Computed values

| Compound | Space group | Case | Method | Remark | Maximum zone-center phonon frequency (no LO-TO splitting) [cm⁻¹] | measured |
|---|---|---|---|---|---|---|
| Cu2HgGeTe2SSe | Cm | +2.4% uniaxial strain along [001], other dimensions held | GGA-PBEsol | without LO-TO splitting | 288 | - |
| monoclinic Na2CaSiSTe3 | Cm | lattice fixed to that of CaAg2SiSTe3 | r²SCAN | without LO-TO splitting | 505 | - |
| hexagonal PdNiBi intermetallic | P-62m | - | GGA-PBEsol | without LO-TO splitting | 256 | - |
| TiN (titanium nitride) | - | - | GGA-PBEsol | without LO-TO splitting | 535 | - |
| Ba3GeO | Pm-3m | - | GGA-PBEsol | without LO-TO splitting | 192 | - |
| Ru3ZnGa2 | P4/mmm | - | GGA-PBEsol | without LO-TO splitting | 237 | - |
| tetragonal B3As2Sb | P-4m2 | - | HSE06 | without LO-TO splitting | 716 | - |
| Cd2B | P-3m1 | on the lattice of Mg2B | r²SCAN | without LO-TO splitting | 600 | - |
| tetragonal HfZrMo2Si2 (hafnium zirconium molybdenum silicide) | I4mm | - | r²SCAN | without LO-TO splitting | 360 | - |
| Mg2SiO4 | Fddd | - | r²SCAN | without LO-TO splitting | 991 | Mg2SiO4 (spinel, Fd-3m): highest zone-centre phonon 837 cm⁻¹ (powder, micro-Raman) |
| stannite ZnCu2SiTe4 | - | P = 3 GPa | GGA-PBEsol | without LO-TO splitting | 364 | - |
| Zn4SeTe3 | P3m1 | - | r²SCAN | without LO-TO splitting | 219 | - |
| orthorhombic AlGa3AsSb3 | Pmm2 | +2.4% (100) biaxial strain, out-of-plane dimension fixed | SevenNet-0 (machine-learned potential) | without LO-TO splitting | 282 | - |
| orthorhombic NbIrCuPt intermetallic | Pmmm | - | MACE-MPA-0 (machine-learned potential) | without LO-TO splitting | 210 | - |
| YZrAl | P4/nmm | - | GGA-PBEsol | without LO-TO splitting | 255 | - |
| rhombohedral ordered HgSe0.4Te0.6 | R3m | - | GGA-PBEsol | without LO-TO splitting | 165 | - |
| cubic In2Ge2S7 | Fd-3m | - | r²SCAN | without LO-TO splitting | 390 | - |
| ZrPtPdAu | Pmmm | - | GGA-PBEsol | without LO-TO splitting | 179 | - |
| tetragonal Cs4TlF5 (cesium thallium fluoride) | I4 | - | GGA-PBEsol | without LO-TO splitting | 211 | - |
| CaMgGe | Pnma | - | PET-OMAD-S (machine-learned potential) | without LO-TO splitting | 263 | - |
| orthorhombic TaRuIrCo intermetallic | Pmmm | - | SevenNet-l3i5 (machine-learned potential) | without LO-TO splitting | 205 | - |
| Rb2I2BrCl | Cm | - | GGA-PBEsol | without LO-TO splitting | 186 | - |
| trigonal ScKTe2 (scandium potassium telluride) | P-3m1 | - | LDA | without LO-TO splitting | 252 | - |
| rhombohedral ordered Mg0.4Zn0.6O | R3m | - | MACE-MPA-0 (machine-learned potential) | without LO-TO splitting | 563 | - |
| Au7Sn | Fm-3m | - | HSE12s | without LO-TO splitting | 137 | - |
| LaAgZnGa2 | I-4m2 | - | HSE06 | without LO-TO splitting | 223 | - |
| Pb3CdS2Se2 | R3m | +3.6% shear strain between [11-20] and [1-100] | HSE06 | without LO-TO splitting | 241 | - |
| trigonal LiIrTe2 (lithium iridium telluride) | P-3m1 | +4.5% [11-20]/[1-100] shear strain | BEEF-vdW | doubtful: the differences between the cells may be largely numerical noise or rounding; without LO-TO splitting | 316 | - |
| cubic YbPdAu4 intermetallic | F-43m | - | r²SCAN | without LO-TO splitting | 233 | - |
| trigonal CaMg2Sb2 (calcium magnesium antimonide) | P-3m1 | under uniaxial strain of +0.5% in the [11-20] direction | GGA-PBEsol | without LO-TO splitting | 244 | - |
| ZrHf2Ru3 | P4/mmm | - | PET-MAD-S 1.6 (machine-learned potential) | without LO-TO splitting | 231 | - |
| tetragonal SrMg2PtGa intermetallic | I4mm | - | PET-OMAD-S (machine-learned potential) | without LO-TO splitting | 269 | - |